Computed values

rev-vdW-DF2 run on Pd2Te3 (R-3m) finished: ΔE_f = -0.32 eV per atom
DFT-r2SCAN run on Sc3YN2 (P63/mmc), (0001) biaxial strain, ε = +2.4% finished: DOS near E_F (about ±0.4 eV) = 0.774 states/eV per atom, strain energy = 15.36 meV/atom, average in-plane stress (tensile positive) = 5.806 GPa
DFT-PBEsol run on NbMoSi (Pnma) finished: ΔE_f = -0.55 eV per atom
PET-MAD-S 1.6+D3(BJ) (machine-learned potential) run on PoBiBr (P3m1) finished: Voigt–Reuss–Hill shear modulus = 11.89 GPa, Young's modulus (Voigt–Reuss–Hill average) = 30.78 GPa, C11 = 48.35 GPa, C12 = 15.86 GPa, C13 = 17.84 GPa, C33 = 30.18 GPa
DFT (LDA) run on InSe (C2/m) (remark: doubtful: the k-points may have missed a band edge, or a crossing of bands) finished: calculated bandgap energy = 1.00 eV [lab value: InSe (phase not stated): band gap = 1.26 eV (bulk)]
DSH run on RbLiCuAs (P21/m), (001) biaxial strain, ε = +2% finished: calculated direct gap E_g,dir = 2.065 eV
DFT-PBEsol run on pyrochlore Pb2Ta2O7 (Fd-3m) finished: ΔE_f = -2.33 eV per atom
rVV10 run on SnSSe (Ima2), Ima2 order with 57% unlike pairs finished: energy relative to the Ima2 ordering with 71% unlike pairs = -2.486 meV/atom
DFT-PBEsol run on L12 TiCo3 (Pm-3m), uniaxial strain ∥ [111]: +0.8% finished: a = 3.558 Å, mass density = 8.280 g/cc, mean NN distance = 2.508 Å, shortest Ti–neighbor distance in the first coordination shell = 2.508 Å, first-shell Ti bond distance (max.) = 2.524 Å, ⟨ε_⊥⟩ = -0.188 % [lab value: unstrained TiCo3 (Pm-3m): a = 3.571 Å (diffraction)]
DFT-r2SCAN run on CdGeN2 (R-3m) finished: mass density = 5.392 g/cc, mean NN distance = 1.869 Å, a = 3.660 Å, lattice parameter c = 16.97 Å, average distance from the Ge site to its 2 nearest neighbors = 1.692 Å
DFT-HSE06 run on Mg4NiO5 (C2/m), 120° spiral magnetic order finished: largest single-site spin moment (m_max) = 1.700 μ_B, energy relative to the FM-initialized state = 4.348 meV per Ni atom
DFT-PBEsol run on MgAg2SnTe4 (Fmm2) finished: V/N = 32.7 Å³ per atom